First-principles data

## NbMoS4 (P-3m1)
PBE results
remark: doubtful
density of states within about 0.4 eV of the Fermi level: 0.351 states/eV per atom

## Ca<sub>3</sub>BN<sub>3</sub>(110) slab (P4/mmm), thickness t = 12.6 Å
LDA results
ionization potential: 3.08 eV

## rhombohedral chromium sesquisulfide, As at the S position (As<sub>S</sub>), 1-in-18 replacement
r2SCAN results
computed widest gap near the Fermi level: 0.330 eV
computed gap between filled and empty levels: 0.330 eV
experiment: undoped Cr2S3 (R-3): band gap 0.98 eV (powder, UV-Vis absorption)

## 1T-hafnium disulfide
revPBE results
remark: doubtful: it includes the strain energy of another functional's geometry
formation energy: -1.51 eV per atom

## InGaPSb(11-20) slab (R3m), thickness t = 6.4 Å
MACE-MPA-0 (machine-learned potential) results
surface energy: 0.31 J/m²

## SnSiGeO<sub>6</sub> (P1)
PBE results
mean electronic relative permittivity: 3.006
long-wavelength refractive index (mean over directions): 1.734

## Hf2PSe2Cl, sheet
r²SCAN+rVV10 results
remark: doubtful
electron affinity: 5.10 eV

## ZrTi<sub>3</sub>Mo<sub>4</sub>Si<sub>8</sub> (C2), neutral antisite Zr on the Ti sublattice (Zr<sub>Ti</sub>) (site 1 of 2), 32 atoms/cell
r2SCAN results
density of states within about 0.4 eV of the Fermi level: 0.551 states/eV per atom

## WIrO4 (Cmmm), (100) surface, 6.5 Å film
PBEsol results
mean distance to the nearest neighbour: 1.925 Å
distance between the film's outermost nuclei: 6.283 Å
shortest distance between two atoms: 1.801 Å

## Sr<sub>2</sub>CrO<sub>4</sub>Cl (Pbcm), Br at the Cl position (Br<sub>Cl</sub>), 1-in-4 replacement
PBEsol results
net spin moment of the cell: 4 μB
largest spin moment on one atom: 0.700 μB

## Hg<sub>3</sub>AsSe<sub>3</sub>SI (P6<sub>3</sub>mc), 2D sheet, thickness 1 layer
PBE+D3(BJ) results
formation energy: -0.10 eV per atom

## Ga3AlN4 (Cm), (010) surface, 7.9 Å film
PBEsol results
ionization potential: 5.82 eV

## GeSi3 (Fmm2), (100) surface, 11.7 Å film, hydrogen-capped
PBE results
computed band gap: 0.81 eV

## TaNi3 (Pmmn), (100) surface, 8.4 Å film
vdW-DF-cx results
remark: doubtful: it includes the strain energy of another functional's geometry
surface energy: 2.99 J/m²

## CdHgSeTe(11-20) slab (P3m1), thickness t = 6.8 Å
PBE results
surface energy: 0.13 J/m²

## SnPS3 (R-3)
r²SCAN+rVV10 results
lattice constant a: 6.583 Å
lattice constant c: 19.17 Å
density: 3.405 g/cm³
mean distance to the nearest neighbour: 2.205 Å
mean spacing of the layers: 6.389 Å
experiment: SnPS3 (monoclinic, second modification): density 3.57 g/cm³ (X-ray density)